cubic Ag2 Al1 Li1 (space group Fm-3m)
functional: r2SCAN
ΔH_f: -0.2 eV per atom

Hf4V2O11 (space group C2/m)
functional: PBE
volume: 13 Å³ per atom

orthorhombic potassium ferrate (space group Pnma)
functional: r2SCAN
site magnetic moment (max.): 1.28 μ_B
μ_0M_s: 0.00 T
energy gain of the FM state over the most stable alternative spin configuration: -2 meV per magnetic atom

monoclinic Cl6 Sc1 Tl3 (space group P2_1/c)
functional: r2SCAN+rVV10
theoretical min. direct gap: 3.55 eV

Na2Bi2Al3F17 (space group C2/m)
functional: r2SCAN
crystal density: 4.78 g/cm3
energy relative to competing phases: 47 meV per atom
E_coh per atom: 4.63 eV per atom

tetragonal Ac1 Ge2 Pt2 (space group I4/mmm)
functional: r2SCAN
crystal density: 12.21 g/cm3
E_coh per atom: 5.42 eV per atom
density of states at the Fermi level: 0.633 per eV per atom

orthorhombic Cs2 Na1 S4 V1 (space group Fddd)
functional: r2SCAN+rVV10
volume: 33 Å³ per atom

orthorhombic Fe2 O5 Sr2 (space group Cmmm), transition: Néel
functional: r2SCAN+U fit to orders, Monte Carlo
antiferromagnetic ordering temperature T_N by total-energy mapping: 756 K
lab value: Fe2 O5 Sr2 (Ima2): Néel temperature = 700 K

tetragonal Cu1 La1 O1 (space group I4/mmm)
functional: PBE
volume: 21 Å³ per atom

Cs3Au3As2 (space group R-3m)
functional: PBE
volume: 35 Å³ per atom

hexagonal Li7 O2 P1 (space group P6/mmm)
functional: a learned potential, on a structure that the potential relaxed and DFT didn't
MLIP-relaxed volume (no DFT relaxation): 11.21 Å³ per atom
ΔE_f with both energy and relaxation from an ML potential instead of DFT: -1.489 eV per atom
MLIP energy above competing phases (MLIP-relaxed structure, no DFT relaxation): 89 meV per atom

Ta2NbBr7 (space group I4/mmm)
functional: r2SCAN+D4, harmonic
frequency of the lowest-lying optic mode at the Brillouin-zone centre (r²SCAN, imaginary taken as negative): 44 cm^-1
max. phonon frequency at q = 0 (r2SCAN, without NAC): 283 cm^-1
lowest phonon frequency at cell-doubling wave vectors from r2SCAN (negative values denote imaginary modes): 9 cm^-1
most negative vibrational frequency with the r2SCAN meta-GGA (0 if all frequencies are real): 0 cm^-1
highest lattice vibrational frequency from the r2SCAN meta-GGA: 289 cm^-1
avg. phonon freq. (DFT, r2SCAN): 139 cm^-1

tetragonal F4 Mn1 Sn1 (space group I4_1md)
functional: r2SCAN+U+rVV10
site magnetic moment (max.): 4.25 μ_B
μ_0M_s: 0.00 T
energy gain of the FM state over the most stable alternative spin configuration: -12.3 meV per magnetic atom

monoclinic Co1 Ni1 Se4 (space group P2_1/c)
functional: r2SCAN
remark: the magnetic order is undecided
site magnetic moment (max.): 1.17 μ_B
abs((N_↑ − N_↓)/(N_↑ + N_↓)) at E_F: 0.0 %

CuScS2 (space group P3m1)
functional: HSE06
theoretical min. direct gap: 2.76 eV
crystal density: 3.89 g/cm3
energy relative to competing phases: -27 meV per atom
lab value: smallest direct gap = 2.3 eV (optical absorption)

tetragonal Ge1 Mn2 Rh4 Ti1 (space group P4/nmm)
functional: r2SCAN
crystal density: 9.49 g/cm3
E_coh per atom: 5.27 eV per atom
density of states at the Fermi level: 0.258 per eV per atom

triclinic B1 C8 Th1 (space group P-1)
functional: r2SCAN+rVV10
ΔH_f: -0.1 eV per atom

rhombohedral C1 N1 U2 (space group R-3m)
functional: r2SCAN
ΔH_f: -0.9 eV per atom

hexagonal As1 Ca1 Pd1 (space group P-6m2), nonmagnetic calculation
functional: r2SCAN
G-modulus: 32 GPa
elastic modulus: 83 GPa

orthorhombic Be1 La1 O1 (space group Cmcm)
functional: vdW-DF3-opt2
net magnetic moment μ: 0.0 μB per atom

monoclinic Cs3 Ni1 O5 Si1 (space group Cc)
functional: r2SCAN+U
theoretical min. direct gap: 1.29 eV

orthorhombic Sc1 Si2 Zr1 (space group Amm2)
functional: the RPA on formation and cohesion (on PBEsol's orbitals)
remark: from hcp Zr
formation energy E_f at the RPA level: -0.87 eV per atom

tetragonal Mo1 Os5 Si4 (space group P4mm)
functional: r2SCAN
net magnetic moment μ: 0.0 μB per atom

orthorhombic lithium aluminum disulfide (space group Pna2_1)
functional: r2SCANh
volume: 20 Å³ per atom